[PET-OMAD-S (machine-learned potential)] Al2ScN3 in I-4m2, #119: lowest optical-branch frequency at the BZ center (negative for an imaginary mode) = 209.8 cm^-1, orientation-averaged phonon thermal conductivity at 300 K = 102.6 W/(m K), lattice thermal conductivity perpendicular to the c axis at 300 K = 126.1 W/(m K), lattice thermal conductivity (κxx + κyy + κzz)/3 at 300 K with one isotope per element = 102.7 W/(m K)
[GGA-PBEsol] c-boron arsenide, biaxially strained by -0.8% in the (111) plane: Poisson's ratio νH in the Hill approximation = 0.158, longitudinal sound velocity vl (polycrystalline) = 7.803 km s⁻¹, transverse acoustic velocity vT in polycrystalline form = 4.974 km s⁻¹, Debye temperature (elastic) = 686.0 K; vs experiment: unstrained BAs (F-43m): Debye temperature = 668 K (single crystal, calorimetric, low-temperature heat capacity); unstrained BAs (cubic, F-43m): Poisson's ratio = 0.22
[GGA-PBEsol] cubic perovskite caesium calcium bromide: average electron effective mass = 0.33 m₀
[rigid-ion Morse (force field)] MgZnO2 in R-3m: lowest optical-branch frequency at the BZ center (negative for an imaginary mode) = 195.9 cm^-1